Compound & Symmetry & Case & Functional & Remark & Result & lab value \\
\hline
NiPbTeO₆ & P312 & - & PBEsol+DMFT & - & largest persistent d-electron local moment in the paramagnet 0.000 μ_B; maximum instantaneous local moment of a d shell 1.200 μ_B & - \\
Pb2SSe & - & sheet, -1.6% biaxial strain in its plane & DFT (r2SCAN) & doubtful & orientationally averaged effective hole mass (harmonic average) 0.190 mₑ & - \\
aluminum diboride & P6/mmm & +3% uniaxial strain along [11-20] & SevenNet-0 (machine-learned potential) & - & E(ε) − E(0) 7.454 meV per atom; stress along the uniaxial loading direction (positive for tension) 9.482 GPa & - \\
MnRh₂WO₈ & Cmmm & -1.2% biaxial strain in the (100) plane & OFR2 & - & density of states within about 0.4 eV of the Fermi energy 0.386 states/eV per atom; spin polarization near the Fermi level 14.13 %; largest local spin magnetic moment μ_spin 2.725 μ_B & - \\
carbon tetrafluoride phase II & - & - & DFT (r2SCAN) & - & electron band mass 0.68 mₑ & - \\
BaMg₂Ni₃ & P4/mmm & - & MVS & - & density of states within about 0.2 eV of the Fermi energy 0.801 states/eV per atom & - \\
selenium & C222₁ & - & TASK & - & calculated lowest direct band-gap energy E_dir 1.823 eV & Se (P3221): smallest direct gap 1.95 eV (at an unstated temperature) \\
Pt₂MoTeSe₅ & Cm & - & DFT (PBEsol) & - & density of states within about 0.2 eV of the Fermi energy 0.356 states/eV per atom; polycrystalline shear modulus in the Voigt-Reuss-Hill approximation 24.56 GPa; polycrystalline Young's modulus (Hill) 62.40 GPa; polycrystalline Poisson's ratio ν (Hill average) 0.271; speed of sound (longitudinal, polycrystalline) 2.978 km s⁻¹; S-wave velocity of the polycrystalline material 1.671 km s⁻¹ & - \\
Ni₃Al₃Si & R-3m & - & DFT (PBEsol) & - & frequency of the lowest Γ-point optical mode (negative values denote imaginary frequencies) 78.64 cm^-1 & - \\
V₄Fe₂NiPtSn₄ & I-4 & - & DFT (LDA) & - & orientationally averaged effective hole mass (harmonic average) 1.293 mₑ & - \\
ScFeC₂ & Amm2 & - & HISS & - & density of states within about 0.2 eV of the Fermi energy 0.237 states/eV per atom; spin polarization near the Fermi level -43.39 %; largest local spin magnetic moment μ_spin 2.022 μ_B & - \\
sodium chloride & - & - & DFT (PBEsol) & - & orientationally averaged effective hole mass (harmonic average) 1.253 mₑ & - \\
NbRuFeIn & F-43m & - & DFT (r2SCAN) & - & polycrystalline Poisson's ratio ν (Hill average) 0.287; speed of sound (longitudinal, polycrystalline) 6.002 km s⁻¹; S-wave velocity of the polycrystalline material 3.283 km s⁻¹; elastic Debye temperature θD 440.7 K & - \\
Cs2KAg3O6 & C2/m & on the lattice of KRb2Ag3O6 & hybrid DFT (HSE06) & - & calculated band gap 2.25 eV & - \\
BNH₅Br & Cmc2₁ & on the lattice of BNH5Cl & HSE06+BSE & - & median energy of optical transitions 8.506 eV & - \\
BiMn₂F₉ & P-3m1 & - & DFT (r2SCAN) & - & theoretical density 4.064 g/cm3; mean NN distance 1.951 Å; lattice constant a 5.686 Å; c-axis length 7.147 Å; mean Mn-site bond distance (CN = 6) 1.929 Å & - \\
Mg₃WPd₁₂ & P4/mmm & at 6 GPa & DFT (PBEsol) & - & volume 14.3 Å³ per atom & - \\
Sr₃WS₆ & C2/m & - & WC & - & electron band mass 0.39 mₑ & - \\
Co2Au2In3Sn & Pmm2 & - & DFT (PBEsol) & - & formation energy -0.04 eV atom⁻¹ & - \\
Ta₂ZnBr₆ & C2/m & - & r²SCAN+D3(BJ) & - & theoretical density 6.907 g/cm3; mean NN distance 2.580 Å; lattice constant a 14.79 Å; cell length b 3.538 Å; c-axis length 8.914 Å; conventional unit cell angle β 110.9 ° & - \\
Rh8Cu & I4/mmm & - & GAM & doubtful: it includes the strain energy of another functional's geometry & formation energy 0.06 eV atom⁻¹ & - \\
CaAsP₂ & P-1 & - & PET-OMAD-S (machine-learned potential) & - & formation energy -0.60 eV atom⁻¹ & - \\
CuFeCoSnGe & Pmma & spins up-down-up-down & hybrid DFT (HSE06) & - & magnetization M 0.03 Bohr magnetons per atom & - \\
TaCoNiGa & P-42m & - & PET-OMat-S (machine-learned potential) & - & S-wave velocity of the polycrystalline material 1.942 km s⁻¹; elastic Debye temperature θD 276.4 K & - \\
RuWO₅ & Amm2 & -0.75% biaxial strain in the (100) plane & DFT (r2SCAN) & - & lattice constant a 3.740 Å; cell length b 3.890 Å; c-axis length 12.26 Å; theoretical density 6.793 g/cm3; mean NN distance 1.876 Å; min. Ru–1NN distance 1.870 Å & - \\
tin ditelluride & P6₃mc & +3% uniaxial strain along [0001] & r²SCAN+D3(BJ) & - & lattice constant a 4.129 Å; c-axis length 13.12 Å; theoretical density 6.413 g/cm3; mean NN distance 2.958 Å; min. Sn–1NN distance 2.955 Å; longest Sn bond length in the first coordination shell 2.964 Å & - \\
C₃₆H₃₀O₆ & P-1 & - & DFT (r2SCAN) & doubtful: it includes the strain energy of another functional's geometry & formation energy -0.13 eV atom⁻¹ & - \\
CdGd₃O & R-3m & -2% uniaxial strain along [0001] & DFT (r2SCAN) & - & magnetization M 0.00 Bohr magnetons per atom & - \\
6H-zinc sulfide & - & -3% uniaxial strain along [11-20] & DFT (r2SCAN) & - & volume 19.3 Å³ per atom & unstrained ZnS (10-layer polytype, P63mc): volume 19.76 Å³/atom (diffraction) \\
iron & R-3m & - & DFT (PBEsol) & - & volume 9.8 Å³ per atom & Fe (Im-3m): volume 11.76 Å³/atom (298 K, diffraction) \\
Hf₄Zr₂FeAs₂ & Amm2 & -2% uniaxial strain along [010] & hybrid DFT (HSE06) & - & density of states within about 0.2 eV of the Fermi energy 0.515 states/eV per atom; E(ε) − E(0) 4.658 meV per atom; stress along the uniaxial loading direction (positive for tension) -3.978 GPa & - \\
ZnInSiN₃ & Cc & - & DFT (PBEsol) & - & volume 11.8 Å³ per atom & - \\